C5H5AuClOP (Fdd2): theory against experiment

### Volume
| source | value | notes |
|---|---|---|
| r2SCAN+rVV10 | 12.29 Å³/atom | calculated |
| experiment | 12.69 Å³/atom | 103 K, diffraction |